Computed values

[DFT-PBE] Ba2MnOs4Si4 (space group Cmcm): formation energy = -0.28 eV/atom
[MS2] AuCu (space group Pm-3m) (remark: doubtful: it includes the strain energy of another functional's geometry): formation energy = -0.02 eV/atom [experimental value: AuCu (P4/mmm): formation enthalpy -18 kJ/mol (at 320 K, by liquid tin solution calorimetry)]